Computed values

r²SCAN run on Li5Fe4Co2As6 (P2, no. 3) finished: bulk modulus B = 43 GPa
r²SCAN run on Ba3Cd2Sc2P2O5 (I4/mmm, no. 139) finished: bulk modulus B = 82 GPa
r2SCAN+U run on Li8Mn3Si4O15 (Cm, no. 8) finished: bulk modulus B = 80 GPa
r²SCAN run on Fe4Rh3Pd (Im-3m, no. 229) finished: bulk modulus B = 201 GPa
r2SCAN+rVV10 run on Sc3Ni5Cu7Cd3 (P3m1, no. 156) finished: bulk modulus B = 144 GPa
r2SCAN+U run on Fe2O3 (C2/m, no. 12) finished: bulk modulus B = 173 GPa; vs measured: Fe2O3 (hematite, R-3c): bulk modulus = 203 GPa (298 K)
r²SCAN run on Ba5SrAuScHf2Ti2O18 (Imm2, no. 44) finished: bulk modulus B = 163 GPa
r²SCAN run on Hf3BC2 (Cmcm) finished: bulk modulus B = 224 GPa
r²SCAN run on Zr2FePt (Pmma, no. 51) finished: bulk modulus B = 136 GPa
r²SCAN run on VCrC (P4/nmm) finished: bulk modulus B = 194 GPa
r2SCAN+U run on NaMoO2 (I4_1/amd, no. 141) finished: bulk modulus B = 132 GPa
r²SCAN run on K2O (P-62m, no. 189) finished: bulk modulus B = 35 GPa
r2SCAN+U run on Zn4MnO5 (R3m) finished: bulk modulus B = 142 GPa
r²SCAN run on CaCu5-type LaCo5 finished: bulk modulus B = 125 GPa; vs measured: bulk modulus = 104 GPa (hexagonal CaCu5-type, powder, 300 K, angle-dispersive synchrotron x-ray diffraction in diamond anvil cell)
r²SCAN run on FeCo2Pt3 (Cmmm, no. 65) finished: bulk modulus B = 221 GPa
r²SCAN run on L10 VRh finished: bulk modulus B = 254 GPa